[HSE06@PBE] 3R-tungsten disulfide [R3m], sheet, 3-layer stack (remark: doubtful): ionization potential (IP) = 5.30 eV [expt.: WS2 (R3m): ionisation energy 5.74 eV (film, 1 layer)]